DFT results

Calculations on TaNb2PO10 (space group Pm, no. 6) with r²SCAN yield a formation energy of -2.6 eV per atom.
With GGA-PBEsol, we obtain for cubic strontium titanium oxide an effective mass of electrons of 0.54 m_e. As measured, it has an electron mass of 1.5 mₑ (a cyclotron mass, at a low temperature, by quantum oscillations, on electron-doped single crystals).
With EAM (force field), we obtain for FePt4Ni3 (space group P4mm, no. 99) a V/N of 13 Å3/atom.
With GGA-PBEsol, we obtain for ilmenite-type lithium metaarsenate ((0001) plane strained biaxially by -0.8%) a V/N of 10 Å3/atom. In the lab, unstrained LiAsO3 (R-3) shows a volume of 9.48 Å³/atom (diffraction).
Calculations on MnFe2Ni9 (space group P-3m1, no. 164) ((0001) plane strained biaxially by +1.5%) with GGA-PBEsol yield a density of states within about 0.4 eV of the Fermi energy of 0.847 states/eV per atom, a spin polarization ratio near the Fermi energy of -36.79 %, a highest spin magnetic moment among all atomic sites of 3.221 μB, an elastic strain energy of 6.605 meV/atom and a direction-averaged in-plane stress σip (positive for tension) of 6.324 GPa.
With PET-OMAD-S (machine-learned potential), we obtain for BeLa3PS4 (space group P-43m) a V/N of 25 Å3/atom.
With LDA+U, we obtain for Sr3VMnO8 (space group R3m, no. 160) ((0001) plane strained biaxially by +3%) a net magnetization of 0.2 μ_B/atom.
Calculations on Cu2S (space group Pn-3m) with WC (remark: without LO-TO splitting) yield a highest optical phonon frequency at Γ of 458 1/cm.